According to PBE, GeSi2O6 (space group #21) (uniaxially strained by +0.8% along [001]) has an energy relative to the unstrained cell of 0.216 meV/atom and a uniaxial stress, positive in tension of 0.638 GPa. According to PBEsol, Ga3Al3N5P (space group #8) (under biaxial strain of +3% in the (001) plane) has a lattice constant a of 12.49 Å, a lattice constant b of 3.353 Å, a lattice constant c of 7.554 Å, a density of 4.266 g/cm³, a mean distance to the nearest neighbour of 1.959 Å and a shortest distance from Al to its first shell of neighbours of 1.854 Å. At the LDA level, BiI3 (space group P-31m) shows a volume of 39.7 Å³/atom. As measured, BiI3 (R-3) has a volume of 42.23 Å³/atom (diffraction). According to PBEsol, TiSiC2 (space group P63mc) has a lowest optical phonon at the zone centre (negative if imaginary) of 75.65 cm⁻¹. At the PBEsol level, ordered Mg0.5Zn0.5SiO3 (space group #146) (under biaxial strain of +1.5% in the (10-10) plane) shows an electron effective mass of 0.37 m_e. At the PBEsol level, a sheet of Mo2SSe3 (+3.2% uniaxial strain along a shortest lattice vector) shows a transverse strain in the plane of -0.750 %. According to CHGNet 0.3.0 (machine-learned potential), PdNiGeSi (space group #31) (under biaxial strain of -0.8% in the (001) plane) has a volume of 14.4 Å³/atom. At the PBEsol level, IrNi2Cu (space group Pmmm) shows a magnetic moment of 0.00 μB/atom. According to EAM (force field), Pt2AuAg (space group #10) has a shear modulus (Hill average) of 46.78 GPa, a Young's modulus (Hill average) of 130.6 GPa, a Poisson's ratio (Hill average) of 0.396, a longitudinal speed of sound in a polycrystal of 3.826 km/s, a transverse speed of sound in a polycrystal of 1.589 km/s and an elastic Debye temperature of 214.3 K. According to LDA, Ag (space group #229) has a density of 11.09 g/cm³, a mean distance to the nearest neighbour of 2.758 Å, a lattice constant a of 3.185 Å and a mean distance from the Ag site to its 8 nearest neighbours of 2.758 Å. As measured, Ag (Fm-3m) has a density of 10.5 g/cm³ (bulk). According to LDA, AlMoPt2 (space group #25) has a density of states within about 0.2 eV of the Fermi level of 0.559 states/eV per atom and a mean Fermi velocity of 3.610 10⁵ m/s. At the PBE level, CuPb4Se4S4 (space group #160) ((0001) in-plane biaxial strain of +2.4%, no out-of-plane cell relaxation) shows a mean distance to the nearest neighbour of 2.613 Å, a shortest distance from Se to its first shell of neighbours of 2.506 Å and a longest distance from Se to its first shell of neighbours of 2.857 Å.